DFT results

HfZrSiGe [Pmma, #51] | DFT (r2SCAN) | volume: 18.5 Å3/atom
GaNbO4 [Cmmm, #65], +1% biaxial strain parallel to (001) | PET-OMat-S+D3(BJ) (machine-learned potential) | volume: 11.4 Å3/atom [experimental value: unstrained GaNbO4 (C2): volume 12.59 Å³/atom (diffraction)]
WTiGe2Si2 [P4mm, #99] | DFT (r2SCAN) | volume: 14.6 Å3/atom
ScTaO4 [Cmc21, #36], +0.8% biaxial strain parallel to (100) | DFT-PBE | volume: 13.2 Å3/atom
Ge3SiO8 [C2, #5], +1.6% biaxial strain parallel to (010) | DFT-PBE | volume: 15.9 Å3/atom
FePtPdNi [Pmmm, #47], under uniaxial strain of +2% in the [010] direction | MACE-MPA-0 (machine-learned potential) | volume: 13.8 Å3/atom
Pb2Sn2O5Te [I422, #97], under 2 GPa pressure | MACE-MPA-0 (machine-learned potential) | volume: 16.9 Å3/atom
SnGe [P63mc, #186] | DFT (r2SCAN) | volume: 28.7 Å3/atom
cubic perovskite LaAlO3 | DFT-PBEsol | volume: 10.7 Å3/atom [experimental value: volume 11.08 Å³/atom (diffraction)]
Ta2NbN3 [Amm2, #38] | r²SCAN+rVV10+SOC | volume: 10.7 Å3/atom
zinc-blende GaP [F-43m] | r²SCAN+D3(BJ) | volume: 20.3 Å3/atom [experimental value: volume 20.24 Å³/atom (diffraction)]
LaHfPt2 [Amm2, #38] | vdW-DF-C09 | volume: 21.0 Å3/atom
LaYAl2O6 [Imm2, #44] | WC | volume: 10.6 Å3/atom
CsPbCl3 [I4/mcm, #140] | DFT-PBE | volume: 36.7 Å3/atom [experimental value: CsPbCl3 (Pm-3m): volume 35.22 Å³/atom (diffraction)]
Mg4ZnO5 [R-3m, #166], under uniaxial strain of -0.5% in the [0001] direction | rigid-ion Morse (force field) | volume: 9.4 Å3/atom
TaNb3C2N2 [R-3m, #166] | MACE-MPA-0 (machine-learned potential) | volume: 11.2 Å3/atom